Calculations on MgSiAs2 (R-3m) (+3% biaxial strain in the (0001) plane) with DFT (PBE) yield a V/N of 19.9 Å^3/atom.

With r2SCAN meta-GGA, we obtain for HfV5N6 (P-6m2) a V/N of 9.0 Å^3/atom.

With DFT (PBEsol), we obtain for PtPdTe2S2 (P2/m) a V/N of 21.0 Å^3/atom.

Calculations on Bi2Sb2Se3Te3 (R3m) (-1% isotropic strain within the (0001) plane) with MACE-MPA-0+D3(BJ) (machine-learned potential) yield a V/N of 29.9 Å^3/atom.

With PET-MAD-S 1.6+D3(BJ) (machine-learned potential), we obtain for In8Te2Se3S3 (P3m1) (uniaxially strained by +0.8% along [1-100]) a V/N of 29.7 Å^3/atom.

With PET-OMat-S (machine-learned potential), we obtain for HFeO2 (P-1) (at 4 GPa) a V/N of 8.9 Å^3/atom. When HFeO2 (Cmc21) at ambient pressure is measured, the volume is 9.31 Å³/atom (diffraction).

Calculations on TiCuAl2 (P4/mmm) with DFT (PBEsol) yield a V/N of 14.3 Å^3/atom.

Calculations on ScPb2NbO6 (P4/mmm) with r2SCAN meta-GGA yield a V/N of 13.5 Å^3/atom.